Computed values

black ZnP2 | r2SCAN+rVV10 | V/N: 19 Å^3/atom; vs measured: ZnP2 (P41212): volume 19.99 Å³/atom (diffraction)
monoclinic LiCd2InS4 [Cm, #8] | DFT (r2SCAN) | bulk modulus B_0: 48 GPa
triclinic Ag16Ge7O20(PO4) [P1, #1], (111) surface plane | DFT (r2SCAN) | surface energy σ: 0.7 J m⁻²
orthorhombic TlO(OH) [Pnma, #62] | DFT (r2SCAN) | theoretical density: 8.36 g/cm^3 | E_compound − E_competing phases: 7 meV atom⁻¹
Ba3Bi2O [Cmcm] | r2SCAN+rVV10 | elongation of the Wulff polyhedron: 1.03 | flatness of the Wulff construction: 1.253 | Wulff area fraction of the main facet family: 26 % | mean surface energy of the equilibrium morphology: 0.55 J m⁻² | formation energy of a 5 nm nanoparticle: -1.505 eV/atom | sphericity of the Wulff shape: 0.95
Y2MgRh2 [P4/mbm] | DFT (r2SCAN) | theoretical density: 6.43 g/cm^3 | E_compound − E_competing phases: 59 meV atom⁻¹ | cohesive energy E_c: 4.86 eV/atom | D(E_F): 0.58 per eV per atom
rhombohedral Sc16O15 [R-3m, #166], (10-14) surface plane | DFT (r2SCAN) (remark: on the ScO side of (10−14), next to Sc) | r2SCAN E_act for CH4_ads dissociation: 0.78 eV | energy barrier for dissociating gaseous CH4 on the surface (r²SCAN): 0.618 eV | energy of dissociatively adsorbed CH4 with adjacent fragments, using the r²SCAN functional: -1.03 eV | transition-state (TS) energy for CH4 splitting at the r2SCAN level: 0.62 eV
orthorhombic SiO2 [Ibam, #72], scandium substituting for silicon | r2SCAN, against HSE06's band edges | acceptor level position above E_v: 2.45 eV | trap depth of the deepest defect level, relative to the nearest band edge: 2.45 eV
triclinic Ba2Zr3VF20 [P1, #1] | DFT (r2SCAN) (remark: the magnetic order is undecided) | magnetic moment per atom: 0.0 Bohr magnetons per atom
tetragonal ordered ZnSe0.75S0.25 [I-42m, #121] | hybrid DFT (HSE06) | V/N: 22 Å^3/atom
rhombohedral Y2Co3Al [R-3m, #166] | DFT (r2SCAN) | maximum local magnetic moment: 1.72 μB | magnetization: 0.45 T | abs(P(E_F)): 19 % | ferromagnetic stabilization energy relative to the lowest competing magnetic order: 9 meV per magnetic atom
monoclinic Bi3SbSe6 [P2_1/m, #11] | r2SCAN+rVV10 | V/N: 29 Å^3/atom
tetragonal LaZn11 [I4_1/amd, #141], (110) surface plane | DFT (r2SCAN) | WF: 3.8 eV
tetragonal La4ZnSe3 [I4/mmm, #139], neutral selenium-site vacancy, in the selenium-rich limit | r2SCAN+rVV10 | ΔE_f: 5.2 eV
monoclinic LaIn3S6 [P2_1/m, #11] | DD-RSH-CAM with spin-orbit coupling | computed energy gap: 2.1 eV
monoclinic Li2CO3 | r2SCAN+rVV10 | theoretical density: 2.16 g/cm^3 | E_compound − E_competing phases: -236 meV atom⁻¹ | cohesive energy E_c: 5.28 eV/atom; vs measured: density 2.11 g/cm³ (273 K)